[PBEsol] triclinic Na3ZnMnO5 [P1, No. 1]: ρ_calc = 3.23 g/cm^3
[r2SCAN] hexagonal W2Fe3Si [P6_3/mmc, No. 194]: largest atom-resolved magnetic moment = 2.45 μB, net magnetization = 1.13 T, magnitude of the spin polarisation of the Fermi-level density of states = 11 %, FM stabilisation energy against the most favourable competing order = 16 meV per magnetic atom
[r2SCANh] scheelite-type calcium molybdate [I4_1/a, No. 88]: calculated Eg (direct) = 4.73 eV, ρ_calc = 4.30 g/cm^3, formation energy with respect to competing phases = -188 meV per atom [experiment: band gap 3.79 eV (tetragonal scheelite, powder, UV-vis diffuse reflectance), density 4.23 g/cm³ (powellite)]
[r2SCAN+D4] tetragonal PtCOCl2 [I-4m2, No. 119]: calculated Eg (direct) = 2.81 eV
[r2SCAN] monoclinic LiMn4AsSe3 [Cm, No. 8]: magnetic moment per atom = 0.00 μB/atom
[r2SCAN] tetragonal K2U3O9 [P4mm, No. 99]: formation energy from the elements = -3.21 eV atom⁻¹
[r2SCAN] monoclinic Ca2(CN2)Te [C2/m, No. 12]: average volume per atom = 20.5 Å^3/atom
[PBE] tetragonal PrOsSi3 [I4mm, No. 107] (remark: 4f moments left out): magnetic moment per atom = 0.00 μB/atom
[r2SCAN] rhombohedral Li2TmScO4 [R-3m, No. 166]: ρ_calc = 5.56 g/cm^3
[r2SCAN] cryolite-type Na3TiF6 (remark: the magnetic order is undecided): magnetic moment per atom = 0.10 μB/atom
[r2SCAN] tetragonal Li2IrSn2 [I4_1/amd, No. 141]: bulk modulus B = 67 GPa
[r2SCAN] SrCu2In3 [P6/mmm]: formation energy from the elements = -0.26 eV atom⁻¹
[PBE] monoclinic LaCOB [Cm, No. 8]: average volume per atom = 13.2 Å^3/atom [experiment: volume 13.01 Å³/atom (diffraction)]
[HSE06] hexagonal NaSrP [P6_3/mmc, No. 194]: calculated band-gap energy = 1.51 eV
[r2SCAN] tetragonal RbBa2Nb3O10 [P4/mmm, No. 123]: average volume per atom = 15.4 Å^3/atom
[r2SCAN] monoclinic ordered Rb0.5Li0.5FeO2 [P2_1, No. 4]: formation energy from the elements = -1.81 eV atom⁻¹
[HSE06] PbHgF6 [R-3]: calculated band-gap energy = 3.11 eV
[r2SCAN] tetragonal MnAu [P4/mmm, No. 123]: magnetic moment per atom = 0.00 μB/atom
[PBE] cubic LiSr4B3N6 [Im-3m, No. 229]: calculated Eg (direct) = 2.97 eV
[r2SCAN] MgGeP2 [Pna21]: average volume per atom = 22.1 Å^3/atom
[r2SCAN] orthorhombic GdCoNi3B [Cmmm, No. 65] (remark: the magnetic order is undecided): magnetic moment per atom = 0.00 μB/atom
[r2SCAN] FeN [Pm-3m]: ρ_calc = 6.31 g/cm^3, formation energy with respect to competing phases = 471 meV per atom, cohesion energy = 4.40 eV atom⁻¹, DOS(EF) = 0.52 per eV per atom
[r2SCAN] monoclinic vanadium dioxide [P2_1/c, No. 14]: formation energy from the elements = -2.62 eV atom⁻¹ [experiment: formation enthalpy -2.479 eV/atom (298.15 K)]
[r2SCAN] Ti3WC [Pm-3m]: average volume per atom = 14.4 Å^3/atom
[r2SCAN] tetragonal CoGa4 [I4/mmm, No. 139]: largest atom-resolved magnetic moment = 0.68 μB, net magnetization = 0.00 T, magnitude of the spin polarisation of the Fermi-level density of states = 0.0 %, FM stabilisation energy against the most favourable competing order = -12 meV per magnetic atom
[r2SCAN] tetragonal YMnAl [P4_122, No. 91]: average volume per atom = 20.0 Å^3/atom
[r2SCAN] cubic Zn2C [Fm-3m, No. 225]: formation energy from the elements = 0.63 eV atom⁻¹
[r2SCAN+rVV10] monoclinic ferric oxyhydroxide [Pm, No. 6]: ρ_calc = 4.03 g/cm^3, formation energy with respect to competing phases = 120 meV per atom, cohesion energy = 4.60 eV atom⁻¹ [experiment: FeO(OH) (goethite (α), Pnma): density 4.3 g/cm³ (natural mineral)]
[r2SCAN+U] monoclinic NiMoCl6 [C2, No. 5]: average volume per atom = 25.1 Å^3/atom
[r2SCAN linear response, Monte Carlo] tetragonal Ca2CuO2Br2 [I4/mmm, No. 139]: antiferromagnetic ordering temperature T_N from linear-response exchange parameters = 234 K
[PBE] Rb3BAs2 [C2/c]: average volume per atom = 35.9 Å^3/atom [experiment: volume 34.62 Å³/atom (diffraction)]
[HSE06] rhombohedral Bi2Po2Te [R-3m, No. 166]: calculated Eg (direct) = 0.41 eV